Computed values

According to r2SCAN, TiGe (space group F-43m, cubic) (in the PbGe lattice) has a K_0 of 18 GPa.
According to PBEsol, omega-phase zirconium has a K_0 of 101 GPa. When it is measured, the bulk modulus is 104 GPa (ultrasonic interferometry at 6.9-10.9 GPa).
According to optB88-vdW, HfTiC2 (space group P4/mmm) has a K_0 of 239 GPa.
According to Stillinger-Weber (force field), Zn3SeTe2 (space group Imm2, orthorhombic) has a K_0 of 69 GPa.
At the PET-OMAD-S (machine-learned potential) level, Sc3In2GaN6 (space group P3m1, trigonal) shows a K_0 of 189 GPa.
According to MACE-MPA-0 (machine-learned potential), TaNbC (space group P3m1, trigonal) has a K_0 of 259 GPa.
At the MACE-MPA-0 (machine-learned potential) level, Hf2VRh (space group P4/mmm, tetragonal) shows a K_0 of 147 GPa.
According to PBEsol, Ti2GeO6 (space group C2, monoclinic) has a K_0 of 9 GPa.
According to PET-OMat-S (machine-learned potential), Li2Cu2WS4 (space group I-42m, tetragonal) has a K_0 of 47 GPa.
At the PET-OMat-S (machine-learned potential) level, Mg2SnS3 (space group P-3m1, trigonal) shows a K_0 of 64 GPa.
At the SevenNet-l3i5 (machine-learned potential) level, Li2AgAl3O6 (space group C2/m) shows a K_0 of 134 GPa.
According to r2SCAN, Cd2SSe (space group P4/mmm, tetragonal) has a K_0 of 76 GPa.
According to PET-OMat-S+D3(BJ) (machine-learned potential), Hf2ZrTiS8 (space group P2/m, monoclinic) has a K_0 of 45 GPa.
According to PBEsol, Cs4SeS4 (space group P-43m, cubic) has a K_0 of 14 GPa.
At the optB88-vdW level, PbBi (space group P4/mmm, tetragonal) (in the NaBi lattice) shows a K_0 of 75 GPa.
According to PET-OMAD-S (machine-learned potential), Mg2GeSiN4 (space group P21, monoclinic) has a K_0 of 162 GPa.
At the rev-vdW-DF2 level, beta-CdH2O2 shows a K_0 of 48 GPa. When it is measured, the bulk modulus is 37.6 GPa (powder, 300 K, X-ray diffraction in a diamond anvil cell).
At the EAM (force field) level, Fe2Co5Ni3 (space group P3m1, trigonal) shows a K_0 of 167 GPa.
At the MACE-MPA-0 (machine-learned potential) level, MnFe3B4 (space group Pm, monoclinic) shows a K_0 of 221 GPa.
At the rSCAN level, half-Heusler TiPtGe (space group F-43m, cubic) shows a K_0 of 171 GPa.
According to PET-OMat-S (machine-learned potential), ScCd3C (space group Pm-3m, cubic) (in the ScAg3C lattice) has a K_0 of 145 GPa.
At the r2SCAN level, lead hafnate (space group Pm-3m, cubic) (in the PbTiO3 lattice) shows a K_0 of 322 GPa. When unstrained PbHfO3 (orthorhombic perovskite, Pbam) is measured, the bulk modulus is 142 GPa.
According to GFN1-xTB (tight binding), SnGe (space group P63mc, hexagonal) has a K_0 of 65 GPa.
At the MACE-MPA-0 (machine-learned potential) level, CoPt2Cu (space group Pmmm) shows a K_0 of 209 GPa.
According to PET-MAD-S 1.6 (machine-learned potential), In2GaAs3 (space group I-4m2, tetragonal) has a K_0 of 57 GPa.
According to PBEsol, copper (space group Fm-3m, cubic) has a K_0 of 168 GPa. When it is measured, the bulk modulus is 140 GPa (fcc).
At the r2SCAN level, rock-salt GaAs (space group Fm-3m) shows a K_0 of 86 GPa. In experiments on GaAs (cubic, F-43m), the bulk modulus is 75 GPa.
At the MACE-MPA-0 (machine-learned potential) level, InGaS2 (space group P4/mmm, tetragonal) shows a K_0 of 51 GPa.
At the SevenNet-0 (machine-learned potential) level, Ir2PdNiSi4 (space group Pm, monoclinic) (remark: doubtful: it relaxed to a cell whose proportions differ from the given one's by over 8%) shows a K_0 of 174 GPa.
At the PET-OMat-S (machine-learned potential) level, Fe6PtPd (space group P4/mmm) shows a K_0 of 124 GPa.
According to PET-OMAD-S (machine-learned potential), copper aluminum telluride (space group I-42d, tetragonal) has a K_0 of 56 GPa.
At the EAM (force field) level, Ni3Al7 (space group Im-3m, cubic) shows a K_0 of 93 GPa.